When FeCo2Si5 (C2/m) (no spin) is calculated with r2SCAN meta-GGA, the volume is 11.9 Å^3/atom.

We ran r2SCAN+U on ZnFeIn2Ga2O7N (#156) and found that its volume is 11.7 Å^3/atom.

We ran r2SCAN meta-GGA on NiMoO3 (Cmcm) and found that its volume is 9.9 Å^3/atom.

When Fe4Mo3O14 (#121) is calculated with r2SCANh, the volume is 10.9 Å^3/atom.

When BeO (beryllium oxide) (#225) is calculated with r2SCAN meta-GGA, the volume is 5.9 Å^3/atom. Measurements on BeO (P63mc) find a volume of 6.90 Å³/atom (diffraction).

We ran DFT-LDA on Th3SeS2 (#164) and found that its volume is 23.1 Å^3/atom.

When B1 manganese(II) oxide is calculated with r2SCAN+U, the volume is 11.0 Å^3/atom. Measurements on MnO (Fm-3m) find a volume of 10.97 Å³/atom (diffraction).

We ran r2SCAN meta-GGA on SrMnO2 (#33) and found that its volume is 16.4 Å^3/atom.

We ran r2SCAN meta-GGA on LuTe2 (#12) and found that its volume is 32.4 Å^3/atom.

We ran r2SCAN meta-GGA on ZnGaMoO4 (#95) and found that its volume is 10.8 Å^3/atom.

When tetragonal silicon disulfide is calculated with vdW-DF-cx, the volume is 21.4 Å^3/atom. When it is measured, the volume is 21.34 Å³/atom (diffraction).

We ran r2SCAN+rVV10 on Ga2C2ON4 (P1) and found that its volume is 14.5 Å^3/atom.

When RbCeHgO3 (#65) is calculated with r2SCAN meta-GGA, the volume is 22.6 Å^3/atom.

We ran r2SCAN meta-GGA on CuIn2WO4 (P-1) and found that its volume is 15.7 Å^3/atom.

We ran r2SCAN+rVV10 on Sc3AlTe6 (P-3m1) (no spin) and found that its volume is 30.8 Å^3/atom.

We ran r2SCAN+rVV10 on wurtzite AlAs (P63mc) and found that its volume is 22.7 Å^3/atom. As measured, AlAs (F-43m) has a volume of 22.67 Å³/atom (diffraction).

When layered hexagonal scandium nitride is calculated with r2SCAN meta-GGA, the volume is 13.4 Å^3/atom. When ScN (Fm-3m) is measured, the volume is 10.94 Å³/atom (diffraction).

We ran r2SCAN+rVV10 on Al2SnO5 (#58) and found that its volume is 12.3 Å^3/atom.

When Ag2CuO(SeO3) (#11) is calculated with r2SCAN+rVV10, the volume is 13.7 Å^3/atom.

We ran r2SCAN meta-GGA on RaAg2Au4 (#15) and found that its volume is 22.7 Å^3/atom.

When AgZn5C3 (#143) is calculated with r2SCAN meta-GGA, the volume is 13.4 Å^3/atom.

We ran r2SCAN+U on NiPd2F6 (P63/mcm) and found that its volume is 15.8 Å^3/atom.

We ran r2SCAN meta-GGA on La2PdIrO6 (#14) and found that its volume is 13.5 Å^3/atom.

We ran r2SCAN+rVV10 on Cu3AlP2 (Pmm2) and found that its volume is 15.2 Å^3/atom.